Compound  Space group  Functional  Result  observed
BaBiCs  F4̄3m  DFT-HSE06  calculated Eg^dir 1.59 eV  -
CuO₄PtRb₂  Cmmm  DFT-r2SCAN  calculated Eg^dir 1.09 eV  -
B2 FRb  -  DFT-HSE06  calculated Eg^dir 8.40 eV  FRb (Fm-3m): optical gap 9.5 eV (lowest absorption peak)
Tl3OI  R-3  DFT-HSE06  calculated Eg^dir 1.68 eV  -
FeGaLi₂O₄  Pmn2₁  DFT-r2SCAN  calculated Eg^dir 2.59 eV  -
wurtzite BeSe  P63mc  HSEsol  calculated Eg^dir 5.01 eV; volumetric mass density 4.36 g/cm³  BeSe (sphalerite, F-43m): density 4.315 g/cm³; BeSe (zincblende, F-43m): smallest direct gap 5.5 eV (direct gap at zone centre)
Be₁₁C₄N₂  P3m1  DFT-HSE06  calculated Eg^dir 3.65 eV  -
BBe₂F₂NaO₃  C2  DFT-HSE06  calculated Eg^dir 7.32 eV; volumetric mass density 2.24 g/cm³; energy relative to the most stable decomposition products 20 meV per atom  -
ordered In₀.₂Al₀.₈As  I4̄  DFT-HSE06  calculated Eg^dir 2.34 eV  -
Li2ZnO2  I-42d  r2SCANh  calculated Eg^dir 3.75 eV; volumetric mass density 3.63 g/cm³  -
CrF₂  P1̄  DFT-r2SCAN  calculated Eg^dir 2.60 eV  -
FO₃V₂  Amm2  r2SCANh  calculated Eg^dir 1.17 eV; volumetric mass density 4.55 g/cm³  FO3V2 (rutile, P42/mnm): density 4.57 g/cm³ (X-ray density, X-ray cell)
ordered LiSr₀.₅Ca₀.₅H₃  P4/mmm  DFT-HSE06  calculated Eg^dir 3.74 eV  -
CaCdMg₃Te₅  P1  HSEsol  calculated Eg^dir 2.98 eV; volumetric mass density 4.08 g/cm³; energy relative to the most stable decomposition products 74 meV per atom  -
AuNaS  Fddd  DFT-r2SCAN  calculated Eg^dir 2.47 eV  -
AsK₂  P4₂/mnm  DFT-HSE06  calculated Eg^dir 1.05 eV; volumetric mass density 2.23 g/cm³; energy relative to the most stable decomposition products 122 meV per atom  -